DFT results

Within r2SCAN+rVV10, Ba2BrH3 in P-3m1 is found to have a magnetic moment of 0.00 Bohr magnetons per atom.
stibnite S3Sb2 in Pnma was studied in r2SCAN+rVV10, where its V/N equals 24.7 Å3/atom. Measurements on it find a volume of 24.25 Å³/atom (173 K, diffraction).
the platinum hydride Pt2H in P-6m2 was studied in r2SCAN+rVV10, where its magnetic moment equals 0.00 Bohr magnetons per atom.
Within GGA-PBEsol, MoBe3B2 in P6/mmm is found to have a mass per unit volume of 5.01 g cm⁻³ and a density of states at the Fermi level of 0.33 per eV per atom.
Within r2SCAN+rVV10, LaPS4 in Pnna is found to have a ΔE_f of -1.28 eV per atom.
Within HSE, CuI2SbSr2 in R3m is found to have a calculated VBM–CBM gap of 1.08 eV.
InTiNbN4 in Ima2 was studied in r²SCAN, where its V/N equals 12.3 Å3/atom.
TbRu2CP in Cmcm was studied in r²SCAN, where its ΔE_f equals -0.79 eV per atom.
Within r2SCAN+rVV10, tetragonal InTe in I4/mcm is found to have a ΔE_f of -0.37 eV per atom. In the lab, it shows a formation enthalpy of -71.2 kJ/mol (298.15 K, direct synthesis in a calorimetric bomb).
the magnesium indium selenide MgIn2Se4 in P2_1/m was studied in r²SCAN (remark: without LO-TO splitting), where its highest phonon wavenumber at q = 0 (without LO–TO splitting) equals 302 1/cm.
C4N4NiZn in Cccm was studied in r²SCAN, where its magnetic moment equals 0.00 Bohr magnetons per atom.
Within HSE, β-In2Se3 is found to have a calculated VBM–CBM gap of 0.59 eV. When In2Se3 (R-3m) is measured, the band gap is 1.42 eV (β, single crystal, extrapolated to 0 K, assuming intrinsic conduction, electrical conductivity).
Within r²SCAN, LiTaSiO5 in Cc is found to have a mass per unit volume of 5.15 g cm⁻³ and a crystal binding energy relative to isolated atoms of 6.54 eV per atom.
Within r²SCAN, RbOH·H2O in Cm is found to have a ΔE_f of -1.28 eV per atom. Measurements on RbOH(H2O) (phase not stated) find a formation enthalpy of -177.8 kcal/mol (298 K).
Within r²SCAN, GeSY in P4/nmm is found to have a mass per unit volume of 5.12 g cm⁻³, a decomposition energy (negative if stable) of 66 meV/atom, a crystal binding energy relative to isolated atoms of 5.17 eV per atom and a density of states at the Fermi level of 0.30 per eV per atom.
the barium mercury selenide BaHgSe2 in Cmc2_1 was studied in vdW-DF-cx, where its V/N equals 29.9 Å3/atom. Measurements on BaHgSe2 (Pmc21) find a volume of 30.76 Å³/atom (153 K, diffraction).